Computed values

hexagonal InB3N2P2 (P-6m2)
functional: rev-vdW-DF2
density: 3.246 g cm⁻³
⟨d_NN⟩: 1.866 Å
unit-cell parameter a: 3.232 Å
⟨d⟩ from the In site to its 3 NNs: 1.866 Å

cubic KSb2 (Fd-3m)
functional: r2SCAN meta-GGA
density: 4.840 g cm⁻³
⟨d_NN⟩: 3.435 Å
unit-cell parameter a: 9.188 Å
⟨d⟩ from the Sb site to its 6 NNs: 3.249 Å

orthorhombic ordered ZnS0.5Se0.5 (Ima2)
functional: DFT (PBE)
density: 4.604 g cm⁻³
⟨d_NN⟩: 2.391 Å
unit-cell parameter a: 7.900 Å
b-axis length: 7.903 Å
c-axis lattice parameter: 11.17 Å

tetragonal Al5P4Bi (I-4)
functional: DFT (PBEsol)
density: 3.491 g cm⁻³
⟨d_NN⟩: 2.404 Å
unit-cell parameter a: 8.886 Å
c-axis lattice parameter: 5.636 Å
⟨d⟩ from the Bi site to its 4 NNs: 2.675 Å

Ta5C6 (P63/mcm)
functional: DFT (PBE)
density: 12.31 g cm⁻³
⟨d_NN⟩: 2.209 Å
unit-cell parameter a: 5.483 Å
c-axis lattice parameter: 10.12 Å
⟨d⟩ from the C site to its 5 NNs: 2.214 Å

Ti3AlB (Pm-3m)
functional: DFT (PBE)
density: 3.870 g cm⁻³
⟨d_NN⟩: 2.312 Å
unit-cell parameter a: 4.269 Å
⟨d⟩ from the B site to its 6 NNs: 2.135 Å

tetragonal TaRe (P4/nmm)
functional: DFT (PBE)
density: 18.52 g cm⁻³
⟨d_NN⟩: 2.746 Å
unit-cell parameter a: 3.193 Å
c-axis lattice parameter: 6.459 Å
⟨d⟩ from the Re site to its 8 NNs: 2.758 Å

trigonal Ge2C (P-3m1)
functional: DFT (PBE)
density: 5.502 g cm⁻³
⟨d_NN⟩: 2.041 Å
unit-cell parameter a: 3.506 Å
c-axis lattice parameter: 8.921 Å
⟨d⟩ from the C site to its 4 NNs: 2.090 Å

trigonal RuNi2Ge6 (P-3m1)
functional: DFT (PBEsol)
density: 7.695 g cm⁻³
⟨d_NN⟩: 2.462 Å
unit-cell parameter a: 4.058 Å
c-axis lattice parameter: 9.898 Å
d_avg (Ge site to first-shell neighbours): 2.677 Å

HfZr2MoO8 (Pmm2)
functional: DFT (PBEsol)
density: 7.633 g cm⁻³
⟨d_NN⟩: 2.097 Å
unit-cell parameter a: 3.548 Å
b-axis length: 3.549 Å
c-axis lattice parameter: 10.11 Å
⟨d⟩ from the Mo site to its 4 NNs: 2.085 Å

rhombohedral Bi (R-3m)
functional: DFT (PBE)
density: 9.416 g cm⁻³
⟨d_NN⟩: 3.107 Å
unit-cell parameter a: 4.585 Å
c-axis lattice parameter: 12.14 Å
⟨d⟩ from the Bi site to its 3 NNs: 3.107 Å
experimental value: density = 9.8 g/cm³ (rhombohedral, 298 K), a = 4.546, c = 11.862 Å (hexagonal axes, 298 K, asymmetric X-ray film method)

C2SiN4 (Cc)
functional: DFT (PBE)
density: 3.386 g cm⁻³
⟨d_NN⟩: 1.450 Å
unit-cell parameter a: 5.935 Å
b-axis length: 8.762 Å
c-axis lattice parameter: 4.879 Å
lattice parameter β (conventional cell): 123.3 °

tetragonal InSi2TaO8 (I-4m2)
functional: DFT (PBE)
density: 6.062 g cm⁻³
⟨d_NN⟩: 1.729 Å
unit-cell parameter a: 6.602 Å
c-axis lattice parameter: 6.032 Å
⟨d⟩ from the In site to its 8 NNs: 2.257 Å

tetragonal NiCoSi2 (P4/mmm)
functional: DFT (PBE)
density: 6.542 g cm⁻³
⟨d_NN⟩: 2.420 Å
unit-cell parameter a: 2.800 Å
c-axis lattice parameter: 5.625 Å
⟨d⟩ from the Ni site to its 14 NNs: 2.600 Å

hexagonal niobium(IV) sulfide (P6_3/mmc)
functional: PBE+D3(BJ)
density: 4.795 g cm⁻³
⟨d_NN⟩: 2.465 Å
unit-cell parameter a: 3.300 Å
c-axis lattice parameter: 11.53 Å
⟨d⟩ from the Nb site to its 6 NNs: 2.465 Å
experimental value: density = 4.41 g/cm³ (hexagonal), a = 3.31 Å (2H)

FeSi (Pm-3m)
functional: DFT (PBEsol)
density: 6.847 g cm⁻³
⟨d_NN⟩: 2.365 Å
unit-cell parameter a: 2.730 Å
smallest separation between any iron atom and another atom: 2.365 Å
experimental value: FeSi (Pm-3m): a = 2.77 Å (film, X-ray diffraction); FeSi (fersilicite, P213): density = 5.95 g/cm³